DFT results

PET-OMAD-S (machine-learned potential) gives rock-salt gallium nitride a longitudinal speed of sound in a polycrystal of 7.827 km/s, a transverse speed of sound in a polycrystal of 4.573 km/s and an elastic Debye temperature of 715.2 K. As measured, GaN (P63mc) has a longitudinal speed of sound of 7.8 km/s (from the single-crystal elastic constants) and a transverse speed of sound of 4.444 km/s (single crystal, average of measured single-crystal elastic constants). As measured, GaN (wurtzite, P63mc) has a Debye temperature of 600 K.
PBE+D3 gives cubic cesium lead bromide (+5.4% shear deformation between [110] and [001]) a lowest optical phonon at the zone centre (negative if imaginary) of 27.57 cm⁻¹.
PBE predicts that Hg₃SSe₂ [#119] has a formation energy of -0.2 eV per atom.
PBEsol gives Ga3PAs2 [P63mc] a volume of 22 Å³ per atom.
BLYP gives Zr₃Si₃N₈ [#146] (remark: doubtful: it includes the strain energy of another functional's geometry) a formation energy of -1.3 eV per atom.
LDA gives AuSbO₂ [#166] (P = 2.5 GPa) (remark: doubtful) a density of states within about 0.2 eV of the Fermi level of 0.082 states/eV per atom.
CHGNet 0.3.0+D3(BJ) (machine-learned potential) gives demicheleite-(Cl) (bismuth sulfochloride) (uniaxially strained by -3% along [010]) (remark: doubtful: it relaxed to a cell whose proportions differ from the given one's by over 8%) a volume of 23 Å³ per atom. Measurements on unstrained BiSCl (Pnma) find a volume of 25.79 Å³/atom (diffraction).
LDA gives zinc oxide [#216] (-3% biaxial strain parallel to (110)) an energy relative to the unstrained cell of 12.38 meV/atom and a mean in-plane stress, positive in tension of -5.546 GPa.